Relaxed structures from a DFT study of Ir on Ti's site in BaTiO3 (P4mm)

They can include metastable forms and reference structures, such as a clean host or a free molecule. Learned potentials proposed many of the starting structures, and made any amorphous part.

A periodic cell (Ba12IrO36Ti11, charge +1, net moment 2 μB), relaxed in HSE06 with forces of up to 0.26 eV/Å left:
60
Lattice="-3.972 -7.944 -4.1134 3.972 -7.944 4.1134 -7.944 3.972 4.1134" pbc="T T T"
Ti -6.084 -5.964 -2.158
O -1.98 -11.906 -2.004
O -3.973 -9.937 -2.008
O -1.982 -7.972 -2.011
O -5.941 -7.935 -1.983
O -7.912 -5.962 -2.015
O -3.869 -5.96 -1.971
Ir -1.978 -5.959 -2.014
O -1.974 -3.945 -2.012
Ba -3.984 -7.967 -0.021
Ba -3.976 -3.959 -0.032
Ba -7.976 -3.945 -0.022
O -5.959 -9.934 0.15
O -1.984 -9.944 0.148
O -9.923 -5.976 0.134
O -5.954 -5.95 0.133
O -1.983 -5.956 0.08
O -5.961 -1.978 0.148
O -1.972 -1.968 0.144
O -1.976 -13.901 0.159
Ti -2.025 -9.958 1.934
Ti -5.99 -9.94 1.938
Ti -9.92 -5.989 1.927
Ti -5.989 -5.968 1.93
Ti -5.855 -1.988 1.941
Ti -1.93 -1.988 1.927
Ti -2.02 -5.98 1.955
O -5.943 -11.93 2.096
O -1.963 -11.92 2.127
O -7.93 -9.93 2.104
O -3.95 -9.935 2.106
O 0.028 -9.918 2.109
O -5.942 -7.933 2.097
O -1.979 -7.92 2.097
O 1.995 -7.944 2.107
O -7.932 -5.967 2.102
O 0.012 -5.955 2.092
O -3.941 -5.95 2.083
O -5.963 -3.951 2.11
O -1.985 -3.96 2.098
O -8.022 -1.985 2.134
O -3.993 -1.977 2.097
O -5.965 -0.001 2.109
Ba -0.01 -7.936 4.049
Ba -7.925 -11.886 4.081
Ba -7.93 -7.968 4.081
Ba -4.007 -7.966 4.075
Ba -7.948 -3.994 4.077
Ba -3.979 -3.976 4.064
Ba -0.017 -3.98 4.058
Ba -7.941 0.011 4.079
Ba -3.979 -0.006 4.081
O -1.992 -5.962 4.217
O -5.953 -5.938 4.244
O -5.963 -1.982 4.244
O -5.953 -9.933 4.26
Ti -2.075 -5.962 6.032
Ti -6.007 -5.933 6.04
Ti -5.98 -1.991 6.037
O -3.941 -5.949 6.212

A periodic cell (Ba12IrO36Ti11, net moment 1 μB), relaxed in HSE06 with forces of up to 0.13 eV/Å left:
60
Lattice="-3.972 -7.944 -4.1134 3.972 -7.944 4.1134 -7.944 3.972 4.1134" pbc="T T T"
Ti -5.996 -5.958 -2.182
O -1.987 -11.907 -2.006
O -3.963 -9.93 -2.005
O -1.985 -7.956 -2.025
O -5.951 -7.94 -1.995
O -7.93 -5.96 -2.016
O -3.98 -5.958 -2.016
Ir -1.988 -5.958 -2.035
O -1.98 -3.958 -2.028
Ba -3.998 -7.963 -0.031
Ba -3.985 -3.966 -0.044
Ba -7.976 -3.949 -0.033
O -2.008 -13.9 0.13
O -1.978 -9.931 0.134
O -9.928 -5.98 0.127
O -1.994 -5.954 0.085
O -5.964 -5.946 0.137
O -5.934 -1.981 0.115
O -1.979 -1.979 0.14
O -5.959 -9.929 0.177
Ti -2.009 -9.941 1.933
Ti -9.936 -5.981 1.933
Ti -5.973 -5.96 1.935
Ti -2.003 -5.97 1.93
Ti -5.947 -1.987 1.919
Ti -1.988 -1.987 1.931
Ti -5.976 -9.93 2.009
O -5.955 -11.939 2.098
O -1.977 -11.912 2.112
O -7.961 -9.929 2.101
O -3.944 -9.927 2.097
O 0.027 -9.927 2.099
O -5.955 -7.923 2.103
O -1.979 -7.928 2.093
O 1.99 -7.948 2.104
O -7.942 -5.954 2.108
O -3.957 -5.953 2.092
O -0.007 -5.955 2.089
O -5.954 -3.953 2.108
O -1.982 -3.968 2.098
O -7.926 -1.983 2.078
O -3.971 -1.983 2.1
O -5.955 -0.004 2.102
Ba -7.924 -11.886 4.088
O -5.956 -9.932 4.143
Ba -7.927 -7.972 4.088
Ba -4.002 -7.968 4.077
Ba -0.005 -7.939 4.062
Ba -7.948 -3.979 4.064
Ba -3.962 -3.959 4.066
Ba -0.019 -3.963 4.074
Ba -7.944 0.011 4.064
Ba -3.964 -0.006 4.068
O -1.988 -5.963 4.219
O -5.953 -5.932 4.234
O -5.965 -1.981 4.253
Ti -2.014 -5.958 6.034
Ti -5.977 -5.932 6.037
Ti -5.967 -1.983 6.047
O -3.959 -5.96 6.212

A periodic cell (Ba12IrO36Ti11, charge -1), relaxed in HSE06 with forces of up to 0.12 eV/Å left:
60
Lattice="-3.972 -7.944 -4.1134 3.972 -7.944 4.1134 -7.944 3.972 4.1134" pbc="T T T"
Ti -5.948 -5.955 -2.166
O -1.987 -11.929 -1.995
O -3.981 -9.952 -1.999
O -5.971 -7.958 -1.99
O -1.99 -8.027 -2.021
O -7.948 -5.953 -2.001
O -4.052 -5.96 -2.011
Ir -1.986 -5.96 -2.021
Ba -3.994 -7.963 -0.036
Ba -3.981 -3.967 -0.044
Ba -7.983 -3.946 -0.024
O -2.011 -13.901 0.137
O -1.978 -9.935 0.134
O -9.931 -5.985 0.129
O -5.966 -5.95 0.138
O -1.995 -5.959 0.093
O -5.931 -1.983 0.115
O -1.982 -1.98 0.138
O -5.955 -9.931 0.178
Ti -1.991 -9.94 1.942
Ti -5.975 -5.959 1.944
Ti -2.004 -5.969 1.933
Ti -9.941 -5.947 1.946
Ti -5.982 -1.992 1.931
Ti -2.001 -1.984 1.942
Ti -5.962 -9.932 2.025
O -5.948 -11.93 2.104
O -1.996 -11.899 2.119
O 1.99 -11.835 2.091
O -7.956 -9.929 2.106
O -3.948 -9.92 2.102
O 0.002 -9.909 2.102
O -5.947 -7.926 2.109
O -1.986 -7.93 2.098
O 1.989 -7.929 2.116
O -7.925 -5.974 2.115
O -3.957 -5.963 2.098
O -0.011 -5.959 2.09
O -5.937 -3.974 2.109
O -1.989 -3.982 2.101
O -7.863 -1.985 2.083
O -3.957 -1.995 2.111
O -5.938 0.007 2.105
Ba -7.918 -11.882 4.093
O -5.955 -9.931 4.132
Ba -7.918 -7.979 4.092
Ba -4.004 -7.973 4.09
Ba 0.001 -7.938 4.073
Ba -7.944 -3.98 4.066
Ba -3.96 -3.963 4.081
Ba -0.011 -3.967 4.08
Ba -7.943 0.011 4.066
Ba -3.967 -0.008 4.079
O -1.984 -5.963 4.224
O -5.951 -5.93 4.236
O -5.96 -1.984 4.247
Ti -1.985 -5.964 6.045
Ti -5.959 -5.97 6.052
Ti -5.963 -1.985 6.055
O -3.95 -5.942 6.22

A periodic cell (Ba12IrO36Ti11, charge +3, net moment 2 μB), relaxed in DD-RSH-CAM with forces of up to 0.17 eV/Å left:
60
Lattice="-3.972 -7.944 -4.1134 3.972 -7.944 4.1134 -7.944 3.972 4.1134" pbc="T T T"
Ti -6.106 -5.993 -2.182
O -1.97 -11.894 -2.003
O -3.968 -9.922 -1.999
O -5.938 -7.924 -2.006
O -7.922 -5.962 -2.043
Ir -1.985 -6.022 -1.984
O -1.96 -4.034 -1.968
O -1.978 -7.894 -1.936
O -3.856 -5.966 -1.947
Ba -7.962 -3.981 -0.05
Ba -4.015 -7.966 0.013
Ba -0.01 -7.959 -0.005
O -1.975 -5.944 0.018
Ba -4.013 -3.957 0.033
O -5.978 -9.928 0.094
O -5.975 -1.977 0.133
O -1.939 -1.964 0.128
O -1.966 -13.899 0.155
O -1.974 -9.947 0.151
O -5.978 -5.955 0.163
O -9.926 -5.948 0.201
Ti -2.076 -10.02 1.94
Ti -6.045 -9.932 1.852
Ti -6.037 -5.951 1.945
Ti -5.846 -1.974 1.923
Ti -1.893 -1.989 1.909
Ti -9.918 -6.061 1.966
Ti -2.057 -5.991 2.006
O -5.963 -11.928 2.088
O -1.962 -11.912 2.125
O 0.134 -9.993 2.115
O -7.9 -9.925 2.102
O -3.928 -9.942 2.096
O -5.945 -7.964 2.114
O -1.949 -7.879 2.084
O 2.015 -7.928 2.088
O -7.944 -5.958 2.129
O -3.907 -5.952 2.071
O 0.065 -5.94 2.086
O -5.975 -3.961 2.101
O -1.97 -3.954 2.069
O -4.021 -1.974 2.066
O -5.975 0.018 2.085
O -8.042 -1.995 2.154
Ba -3.973 -7.958 4.016
Ba -3.983 -3.953 4.019
Ba -3.981 0.008 4.04
Ba -0.016 -7.954 4.05
Ba -7.958 -7.947 4.069
Ba -0.037 -3.986 4.063
Ba -7.913 0.014 4.123
O -2.007 -5.956 4.178
O -5.929 -5.945 4.248
O -5.954 -1.963 4.251
O -5.955 -9.932 4.403
Ti -2.088 -5.967 5.995
Ti -5.981 -5.784 6.038
Ti -6.009 -1.965 6.031
O -3.95 -5.993 6.203
Ba -3.962 -3.961 8.186

A periodic cell (Ba12IrO36Ti11, charge +2, net moment 3 μB), relaxed in DD-RSH-CAM with forces of up to 0.27 eV/Å left:
60
Lattice="-3.972 -7.944 -4.1134 3.972 -7.944 4.1134 -7.944 3.972 4.1134" pbc="T T T"
Ti -6.089 -5.988 -2.173
O -1.966 -11.889 -2.004
O -3.974 -9.927 -2.009
O -5.944 -7.936 -2.007
O -1.982 -7.866 -1.956
O -7.895 -5.952 -2.024
O -3.868 -5.953 -1.962
Ir -1.976 -5.959 -2.016
O -1.969 -4.047 -1.965
Ba -4.009 -7.967 -0.023
Ba -7.964 -3.963 -0.036
Ba -3.994 -3.952 -0.025
O -5.973 -9.933 0.102
O -1.983 -9.937 0.129
O -5.97 -5.953 0.139
O -1.979 -5.952 0.066
O -5.976 -1.977 0.147
O -1.958 -1.975 0.122
O -1.963 -13.899 0.154
O -9.918 -5.946 0.191
Ti -2.067 -9.988 1.923
Ti -6.028 -9.95 1.867
Ti -6.028 -5.972 1.921
Ti -2.07 -5.998 1.948
Ti -5.851 -1.996 1.932
Ti -1.911 -2.006 1.91
Ti -9.922 -6.07 1.963
O -5.936 -11.895 2.098
O -1.965 -11.893 2.111
O -7.894 -9.923 2.105
O -3.932 -9.92 2.092
O 0.067 -9.923 2.111
O 2.014 -7.952 2.104
O -5.943 -7.936 2.101
O -1.965 -7.886 2.083
O -7.934 -5.958 2.119
O -3.918 -5.952 2.071
O 0.077 -5.95 2.091
O -5.965 -3.968 2.108
O -1.973 -3.95 2.078
O -8.018 -1.989 2.148
O -4.016 -1.983 2.076
O -5.958 0.017 2.104
Ba -3.986 -3.981 4.038
Ba -3.984 -0.007 4.045
Ba -7.928 -11.9 4.084
Ba -7.937 -7.958 4.097
Ba -3.993 -7.956 4.067
Ba -0.027 -7.941 4.06
Ba -7.952 -3.989 4.083
Ba -0.036 -3.998 4.061
Ba -7.933 0.003 4.073
O -2 -5.955 4.22
O -5.941 -5.967 4.283
O -5.947 -1.983 4.259
O -5.948 -9.93 4.357
Ti -2.09 -5.973 6.02
Ti -6.012 -1.997 6.041
Ti -6.025 -5.855 6.069
O -3.919 -5.954 6.223

A periodic cell (Ba12IrO36Ti11, charge +1, net moment 2 μB), relaxed in DD-RSH-CAM with forces of up to 0.22 eV/Å left:
60
Lattice="-3.972 -7.944 -4.1134 3.972 -7.944 4.1134 -7.944 3.972 4.1134" pbc="T T T"
Ti -6.092 -5.965 -2.157
O -1.977 -11.904 -2.009
O -3.975 -9.937 -2.009
O -1.977 -7.973 -2.006
O -5.94 -7.934 -1.984
O -7.911 -5.96 -2.015
O -3.853 -5.959 -1.965
Ir -1.984 -5.959 -2.023
O -1.97 -3.944 -2.01
Ba -3.988 -7.967 -0.022
Ba -3.977 -3.959 -0.032
Ba -7.976 -3.94 -0.027
O -9.923 -5.974 0.144
O -1.98 -5.955 0.09
O -5.956 -5.949 0.135
O -1.977 -13.901 0.172
O -5.961 -9.934 0.151
O -1.982 -9.946 0.157
O -5.96 -1.978 0.159
O -1.971 -1.967 0.151
Ti -2.027 -9.961 1.935
Ti -5.991 -9.942 1.928
Ti -9.921 -5.988 1.925
Ti -5.988 -5.969 1.922
Ti -2.023 -5.981 1.944
Ti -5.85 -1.987 1.941
Ti -1.929 -1.988 1.926
O -5.948 -11.927 2.094
O -1.964 -11.92 2.128
O -7.927 -9.928 2.098
O -3.946 -9.933 2.103
O 0.031 -9.919 2.106
O -5.947 -7.933 2.096
O -1.98 -7.917 2.094
O 1.999 -7.945 2.102
O -7.928 -5.969 2.101
O -3.938 -5.952 2.084
O 0.017 -5.953 2.091
O -5.967 -3.951 2.111
O -1.983 -3.959 2.095
O -8.035 -1.986 2.137
O -3.997 -1.978 2.096
O -5.968 -0.001 2.109
Ba -0.01 -7.937 4.046
Ba -7.927 -11.88 4.084
Ba -7.934 -7.977 4.086
Ba -4.005 -7.971 4.07
Ba -7.951 -3.993 4.08
Ba -3.976 -3.978 4.055
Ba -0.019 -3.98 4.058
Ba -7.944 0.013 4.077
Ba -3.974 -0.004 4.071
O -1.994 -5.963 4.224
O -5.951 -9.932 4.267
O -5.954 -5.941 4.25
O -5.961 -1.982 4.252
Ti -2.074 -5.961 6.027
Ti -6.009 -5.934 6.036
Ti -5.986 -1.992 6.036
O -3.936 -5.947 6.209

A periodic cell (Ba12IrO36Ti11, net moment 1 μB), relaxed in DD-RSH-CAM with forces of up to 0.14 eV/Å left:
60
Lattice="-3.972 -7.944 -4.1134 3.972 -7.944 4.1134 -7.944 3.972 4.1134" pbc="T T T"
Ti -6 -5.958 -2.186
O -1.986 -11.908 -2.007
O -3.962 -9.931 -2.007
O -1.984 -7.958 -2.023
O -5.952 -7.939 -1.998
O -7.93 -5.959 -2.016
O -3.979 -5.958 -2.016
Ir -1.989 -5.958 -2.039
O -1.979 -3.956 -2.027
Ba -3.997 -7.961 -0.037
Ba -3.984 -3.967 -0.05
Ba -7.98 -3.947 -0.035
O -2.007 -13.901 0.141
O -1.979 -9.931 0.145
O -9.928 -5.979 0.139
O -1.993 -5.955 0.097
O -5.963 -5.947 0.147
O -5.935 -1.982 0.125
O -1.979 -1.98 0.148
O -5.959 -9.929 0.185
Ti -2.01 -9.941 1.93
Ti -9.937 -5.985 1.93
Ti -5.974 -5.96 1.932
Ti -2.005 -5.97 1.926
Ti -5.945 -1.988 1.914
Ti -1.989 -1.988 1.926
Ti -5.977 -9.93 1.999
O -5.956 -11.938 2.097
O -1.978 -11.912 2.11
O -7.958 -9.929 2.101
O -3.944 -9.927 2.097
O 0.029 -9.926 2.098
O -5.955 -7.923 2.103
O -1.98 -7.927 2.091
O 1.99 -7.947 2.103
O -7.94 -5.956 2.107
O -3.955 -5.954 2.091
O -0.006 -5.955 2.088
O -5.954 -3.953 2.105
O -1.982 -3.968 2.096
O -7.923 -1.983 2.08
O -3.968 -1.983 2.099
O -5.955 -0.004 2.1
Ba -7.921 -11.884 4.087
O -5.957 -9.932 4.147
Ba -7.925 -7.974 4.087
Ba -4.005 -7.971 4.075
Ba -0.006 -7.939 4.057
Ba -7.949 -3.978 4.059
Ba -3.963 -3.959 4.061
Ba -0.019 -3.963 4.07
Ba -7.946 0.01 4.059
Ba -3.965 -0.006 4.064
O -1.988 -5.962 4.23
O -5.953 -5.933 4.244
O -5.964 -1.981 4.263
Ti -2.015 -5.958 6.031
Ti -5.978 -5.929 6.033
Ti -5.968 -1.983 6.045
O -3.957 -5.959 6.21

A periodic cell (Ba12IrO36Ti11, charge -1), relaxed in DD-RSH-CAM with forces of up to 0.17 eV/Å left:
60
Lattice="-3.972 -7.944 -4.1134 3.972 -7.944 4.1134 -7.944 3.972 4.1134" pbc="T T T"
Ti -5.953 -5.956 -2.17
O -1.985 -11.931 -1.988
O -3.978 -9.954 -1.999
O -5.974 -7.96 -1.995
O -1.985 -8.035 -2.01
O -7.951 -5.955 -2.004
O -4.063 -5.96 -2.009
Ir -1.989 -5.959 -2.034
Ba -3.979 -3.973 -0.058
Ba -3.993 -7.96 -0.048
Ba -7.992 -3.949 -0.026
O -2.012 -13.9 0.146
O -1.98 -9.938 0.147
O -9.931 -5.989 0.145
O -5.968 -5.952 0.148
O -1.993 -5.96 0.096
O -5.932 -1.985 0.128
O -1.984 -1.978 0.149
O -5.954 -9.929 0.194
Ti -1.994 -9.94 1.939
Ti -9.942 -5.951 1.944
Ti -5.976 -5.96 1.939
Ti -2.003 -5.969 1.927
Ti -5.981 -1.992 1.93
Ti -2.001 -1.985 1.937
Ti -5.966 -9.933 2.025
O -5.947 -11.93 2.102
O -1.999 -11.898 2.115
O 1.993 -11.825 2.1
O -7.955 -9.928 2.109
O -3.946 -9.92 2.101
O 0.002 -9.908 2.102
O -5.944 -7.924 2.106
O -1.989 -7.927 2.094
O 1.991 -7.927 2.122
O -7.92 -5.973 2.116
O -3.95 -5.961 2.092
O -0.011 -5.959 2.09
O -5.935 -3.973 2.103
O -1.992 -3.983 2.097
O -7.856 -1.986 2.087
O -3.952 -1.995 2.107
O -5.938 0.007 2.1
Ba -7.908 -11.882 4.094
O -5.952 -9.931 4.126
Ba -7.908 -7.98 4.093
Ba -4.01 -7.97 4.088
Ba -0.005 -7.936 4.059
Ba -7.941 -3.974 4.064
Ba -3.962 -3.963 4.078
Ba -0.018 -3.969 4.068
Ba -7.941 0.005 4.063
Ba -3.972 -0.008 4.075
O -1.983 -5.961 4.239
O -5.95 -5.926 4.247
O -5.954 -1.984 4.256
Ti -5.961 -5.965 6.048
Ti -1.988 -5.964 6.043
Ti -5.965 -1.985 6.047
O -3.949 -5.942 6.221

A periodic cell (Ba12IrO36Ti11, charge +3, net moment 4 μB), relaxed in HSE06 with forces of up to 0.11 eV/Å left:
60
Lattice="-3.972 -7.944 -4.1134 3.972 -7.944 4.1134 -7.944 3.972 4.1134" pbc="T T T"
Ti -6.092 -6.004 -2.183
O -1.966 -11.891 -2.005
O -3.96 -9.92 -1.999
O -5.931 -7.913 -2.003
O -1.984 -7.896 -1.95
O -7.924 -5.963 -2.037
Ir -2.003 -6.018 -1.991
O -3.886 -5.942 -1.958
O -1.953 -4.036 -1.977
Ba -7.958 -3.98 -0.051
Ba -4.021 -7.971 0.012
Ba -0.009 -7.963 -0.003
O -1.979 -5.956 0.009
Ba -4.005 -3.963 0.025
O -1.971 -13.898 0.139
O -5.974 -9.929 0.101
O -1.975 -9.941 0.142
O -5.961 -1.971 0.13
O -1.944 -1.971 0.124
O -9.925 -5.949 0.179
O -5.974 -5.949 0.156
Ti -2.071 -10.026 1.944
Ti -6.041 -9.934 1.874
Ti -6.046 -5.957 1.945
Ti -5.837 -1.963 1.929
Ti -1.906 -2.016 1.914
Ti -9.93 -6.059 1.961
Ti -2.065 -6.009 2.008
O -5.956 -11.933 2.092
O -1.963 -11.907 2.124
O 0.112 -9.988 2.115
O -7.897 -9.93 2.106
O -3.93 -9.934 2.104
O -5.946 -7.951 2.115
O -1.945 -7.878 2.084
O 2.013 -7.943 2.089
O -7.941 -5.954 2.126
O -3.905 -5.945 2.075
O 0.069 -5.94 2.083
O -5.991 -3.943 2.108
O -1.963 -3.94 2.076
O -4.004 -1.973 2.072
O -8.038 -1.939 2.137
O -5.969 0.013 2.095
Ba -3.978 -7.96 4.032
Ba -3.982 -3.955 4.034
Ba -3.978 0.007 4.047
Ba -7.953 -7.953 4.076
Ba -0.006 -7.951 4.056
Ba -0.033 -3.987 4.074
Ba -7.921 0.014 4.122
O -2.002 -5.958 4.174
O -5.929 -5.949 4.243
O -5.952 -1.967 4.246
O -5.962 -9.946 4.378
Ti -2.076 -5.963 6.006
Ti -5.978 -5.816 6.041
Ti -6.016 -1.972 6.038
O -3.949 -5.986 6.206
Ba -3.97 -3.967 8.186

A periodic cell (Ba12IrO36Ti11, charge +3, net moment 2 μB), relaxed in HSE06 with forces of up to 0.28 eV/Å left:
60
Lattice="-3.972 -7.944 -4.1134 3.972 -7.944 4.1134 -7.944 3.972 4.1134" pbc="T T T"
Ti -6.11 -6.01 -2.181
O -1.962 -11.898 -2.01
O -3.944 -9.902 -2.002
O -5.919 -7.899 -2
O -1.987 -7.824 -1.954
O -7.928 -5.965 -2.037
Ir -1.984 -5.962 -2.001
O -3.837 -5.949 -1.962
O -1.967 -4.103 -1.973
Ba -7.957 -3.97 -0.055
Ba -4.02 -7.971 0.018
Ba -0.008 -7.963 -0.004
O -1.979 -5.946 0.024
Ba -3.997 -3.958 0.002
O -1.964 -13.898 0.141
O -5.969 -9.927 0.102
O -1.976 -9.933 0.133
O -5.97 -5.942 0.145
O -5.968 -1.977 0.142
O -1.946 -1.977 0.119
O -9.922 -5.946 0.175
Ti -2.061 -10.022 1.937
Ti -6.037 -9.933 1.875
Ti -6.042 -5.951 1.937
Ti -5.824 -1.979 1.936
Ti -1.91 -2.026 1.915
Ti -9.935 -6.089 1.959
Ti -2.068 -6.02 2.018
O -5.949 -11.931 2.088
O -1.949 -11.906 2.118
O -7.892 -9.927 2.105
O -3.927 -9.93 2.104
O 0.078 -9.947 2.115
O 2.014 -7.956 2.092
O -5.944 -7.937 2.108
O -1.958 -7.872 2.088
O -7.945 -5.935 2.123
O -3.907 -5.937 2.078
O 0.072 -5.943 2.09
O -5.975 -3.951 2.119
O -1.956 -3.919 2.081
O -8.069 -1.989 2.144
O -3.99 -1.97 2.07
O -5.981 -0.001 2.097
Ba -3.991 -3.964 4.05
Ba -7.946 -7.95 4.081
Ba -3.991 -7.963 4.054
Ba -0.015 -7.95 4.057
Ba -0.029 -3.986 4.077
Ba -7.927 0.002 4.093
Ba -3.978 0 4.051
O -2.004 -5.956 4.17
O -5.954 -1.976 4.242
O -5.958 -9.939 4.349
O -5.941 -5.971 4.261
Ti -2.087 -5.955 6.01
Ti -6.02 -1.994 6.036
Ti -6.01 -5.842 6.056
O -3.94 -5.982 6.211
Ba -3.968 -3.966 8.177

A periodic cell (Ba12IrO36Ti11, charge +3, net moment 2 μB), relaxed in DD-RSH-CAM:
60
Lattice="-3.972 -7.944 -4.1134 3.972 -7.944 4.1134 -7.944 3.972 4.1134" pbc="T T T"
Ti -6.095 -6.02 -2.193
O -1.961 -11.925 -2.009
O -3.928 -9.881 -2.004
O -5.927 -7.899 -2.002
O -7.913 -5.964 -2.046
Ir -1.985 -5.896 -1.98
O -1.967 -4.028 -1.953
O -1.986 -7.875 -1.941
O -3.858 -5.936 -1.947
Ba -7.944 -3.98 -0.085
Ba -4.039 -7.963 0.043
Ba 0.008 -7.963 0.025
O -1.984 -5.953 0.028
Ba -3.998 -3.95 -0.003
O -1.96 -13.906 0.14
O -5.967 -9.924 0.094
O -1.98 -9.945 0.136
O -5.975 -1.982 0.149
O -1.944 -1.965 0.123
O -9.915 -5.972 0.18
O -5.981 -5.944 0.163
Ti -2.06 -10.025 1.926
Ti -6.037 -9.938 1.856
Ti -6.038 -5.934 1.939
Ti -5.833 -1.973 1.932
Ti -1.911 -2.024 1.911
Ti -9.927 -6.143 1.953
Ti -2.067 -6.023 2.004
O -5.94 -11.924 2.085
O -1.964 -11.896 2.11
O -7.883 -9.939 2.103
O -3.93 -9.926 2.099
O 0.069 -9.92 2.111
O 2.013 -7.953 2.092
O -5.954 -7.941 2.108
O -1.97 -7.856 2.079
O 0.072 -5.951 2.083
O -7.973 -5.916 2.128
O -3.911 -5.935 2.075
O -5.972 -3.969 2.115
O -1.947 -3.905 2.071
O -3.997 -1.974 2.065
O -5.968 -0.006 2.083
O -8.049 -1.986 2.158
Ba -3.988 -3.968 4.04
Ba -3.976 -0.007 4.035
Ba -7.943 -7.958 4.088
Ba -3.991 -7.956 4.059
Ba -0.02 -7.949 4.057
Ba -0.035 -3.998 4.069
Ba -7.927 0.002 4.078
O -2.003 -5.955 4.172
O -5.949 -5.967 4.275
O -5.949 -1.986 4.252
O -5.955 -9.952 4.411
Ti -2.083 -5.956 6.001
Ti -6.02 -2.011 6.036
Ti -6.02 -5.852 6.06
O -3.92 -5.962 6.201
Ba -3.972 -3.978 8.156
